TaSrAsS(10-11) slab (space group P6_3mc, #186)
functional: r2SCAN meta-GGA
remark: may be polar
surface energy: 0.84 J/m²

calcium in Ga30In6N36
functional: HSE06 level and multiphonon plus radiative capture, with detailed balance
DLTS peak temperature: 261 K

Mo5P4S (space group Amm2, #38)
functional: r2SCAN meta-GGA
volume: 14.4 Å³ per atom

InAc(1 0 0) slab (space group Pm-3m, #221)
functional: r2SCAN+rVV10
surface energy: 1.14 J/m²

InCu2Ce2 (space group P4/mbm, #127)
functional: r2SCAN meta-GGA
remark: the magnetic order is undecided
largest atomic moment: 0.94 μB
magnetisation: 0.00 T
size of the spin polarisation at Fermi level: 0.0 %
lead of parallel spins over the best other order: -2 meV per magnetic atom

SnF4 (space group I41/amd)
functional: r2SCAN+rVV10
net moment: 0.00 μB per atom

CuBSeS (space group Pna2_1, #33)
functional: r2SCAN meta-GGA
volume: 15.4 Å³ per atom

Ru2LaGe2 (space group I4/mmm, #139)
functional: r2SCAN meta-GGA
density: 8.58 g/cm³
energy above competing phases: -133 meV/atom
cohesive energy: 5.59 eV/atom
states at Fermi level: 0.38 per eV per atom

Cu: the Cu(100) surface with 2 Cu and 1 Si added, structure a9ac6b
functional: r2SCAN meta-GGA
energy from the start: -0.60 eV

Ir2USi2 (space group I4/mmm, #139), spin polarization neglected
functional: r2SCAN meta-GGA
energy of formation: -0.83 eV per atom

L21 SnFeRu2
functional: r2SCAN meta-GGA
largest atomic moment: 3.35 μB
magnetisation: 0.86 T
size of the spin polarisation at Fermi level: 8 %
observed: ordered moment = 3.16 μB (for Fe, 15 K, neutron powder diffraction), saturation moment per atom = 0.825 μB (Heusler, 77 K, in a field of 7 kOe)

SrInSiH (space group P-3m1)
functional: r2SCAN+rVV10
density: 4.53 g/cm³
energy above competing phases: 73 meV/atom
cohesive energy: 3.35 eV/atom

TlOBr (space group Pmmn, #59)
functional: r2SCAN+rVV10
density: 7.27 g/cm³
energy above competing phases: -5 meV/atom
cohesive energy: 2.96 eV/atom

Ag2PdSm (space group P4/mmm, #123)
functional: r2SCAN meta-GGA
energy of formation: -0.32 eV per atom

fergusonite LaNbO4 (space group C2/c)
functional: r2SCAN meta-GGA
calculated band gap: 4.32 eV
observed: band gap = 4.35 eV (monoclinic fergusonite, powder, UV-vis diffuse reflectance)

Si with 1×10¹⁷ cm⁻³ Ga at +0.6% strain
functional: VASP (PBEsol)
remark: the next with an even envelope
splitting to the next level: 30.0 meV

Si: the Si(001) surface with 4 Cl and 2 Si added, structure ba7151
functional: our DFT code (PBEsol)
energy from the start: -1.67 eV

AuLuO4 (space group Cmmm, #65)
functional: r2SCAN+rVV10
energy of formation: -1.54 eV per atom

InBeF5 (space group P-1, #2)
functional: r2SCAN+rVV10
mean electron mass: 0.69 electron masses

CaCeBi2O6 (space group C2/m)
functional: r2SCAN meta-GGA
density: 7.21 g/cm³
energy above competing phases: 93 meV/atom
cohesive energy: 5.10 eV/atom

Li5SiN3 (space group C2221)
functional: r2SCAN meta-GGA
energy of formation: -0.86 eV per atom

Al2SeS2 (space group I4_1md, #109)
functional: HSE06 hybrid DFT
calculated band gap: 3.81 eV

Sn2CaN2 (space group P-3m1, #164)
functional: r2SCAN+rVV10
density: 5.73 g/cm³
cohesive energy: 4.22 eV/atom

La2CuGaSi (space group Cmcm)
functional: DFT (PBEsol)
volume: 22.9 Å³ per atom

V4Rh3AlO16 (space group C2/m, #12), silicon substituting for vanadium
functional: r2SCAN, against HSE06's band edges
defect's acceptor level, above the valence-band top: 1.14 eV
defect's deepest level, from the nearer band edge: 1.14 eV

AlN (space group R-3, #148)
functional: r2SCAN meta-GGA
net moment: 0.00 μB per atom

hexagonal NiSe (space group P63/mmc), (11-21) surface
functional: r2SCAN meta-GGA
remark: may be polar
surface energy: 0.80 J/m²

Zn3K2S4 (space group Ibam, #72)
functional: HSE06 hybrid DFT
calculated least direct gap: 3.81 eV
observed: Zn3K2S4 (P2/c): band gap = 3.7 eV (powder, diffuse reflectance)

ZnCu2Pt3 (space group Immm, #71), neutral zinc vacancy
functional: r2SCAN meta-GGA
change of the net moment by a vacancy: 0.00 μB

PtGeAs (space group Pbca, #61)
functional: r2SCAN+rVV10
density: 10.66 g/cm³
energy above competing phases: -5 meV/atom
cohesive energy: 4.89 eV/atom

ThGe (space group Fm-3m)
functional: DFT (PBE)
net moment: 0.00 μB per atom

ScAlO3 (space group R-3)
functional: DD-r2SCANH
excess of the least direct gap over the band gap by DD-r2SCANH: 0.10 eV